{"formula": "TaW3Si8", "sg": "C2/m, no. 12", "case": "+1% uniaxial deformation along [100]", "xc": "PET-MAD-S 1.6 (machine-learned potential)", "atomic volume [Å^3/atom]": 13.7}
{"formula": "wurtzite ZnS", "sg": "P63mc", "case": "started as wurtzite", "xc": "Stillinger-Weber (force field)", "atomic volume [Å^3/atom]": 19.7, "measured": "volume 19.81 Å³/atom (diffraction)"}
{"formula": "Al6AsP2Sb3", "sg": "Cm, no. 8", "case": "+1.6% uniaxial deformation along [001]", "xc": "PET-OMAD-S (machine-learned potential)", "atomic volume [Å^3/atom]": 25.1}
{"formula": "ZrTa2", "sg": "I4/mmm", "case": "+1.5% uniaxial strain along [001]", "xc": "GGA-PBE", "atomic volume [Å^3/atom]": 19.9}